Simulation summary

At the PBE level, Li₆Y₃Si₅ [Immm] shows a net magnetization of 0.00 μB per atom.
At the r2SCAN+rVV10 level, Sm(SeO3)Cl [Pnma] (remark: 4f moments left out) shows a net magnetization of 0.00 μB per atom.
At the PBE level, CaGaSnH [P3m1] shows a net magnetization of 0.00 μB per atom.
According to r2SCAN, MgCo₂NiB₂ [P6₂22] has a net magnetization of 0.00 μB per atom.
Experimentally, La2CoMnO6 (P21/c) has a saturation moment per atom of 0.568 μB (powder, 5 K, vibrating-sample magnetometry at 5 T). According to r2SCAN, La₂CoMnO₆ [C2/m] has a net magnetization of 0.60 μB per atom.
At the HSEsol level, Na₂PtS₂ [Cmc2₁] shows a net magnetization of 0.00 μB per atom.
According to r2SCAN, LiSbSe₂ [R3̄m] has a net magnetization of 0.00 μB per atom.
At the r2SCAN+U level, Mn₂GeO₆ [Cmmm] shows a net magnetization of 0.00 μB per atom.
At the HSEsol level, Cu₃PS₄ [P4̄3m] shows a net magnetization of 0.00 μB per atom.
According to rev-vdW-DF2, NaAsSeS [Pm] has a net magnetization of 0.00 μB per atom.
At the HSE06 level, Pb2Cl3F [Cmmm] shows a net magnetization of 0.00 μB per atom.
At the PBE level, chalcopyrite CdSiP₂ shows a net magnetization of 0.00 μB per atom.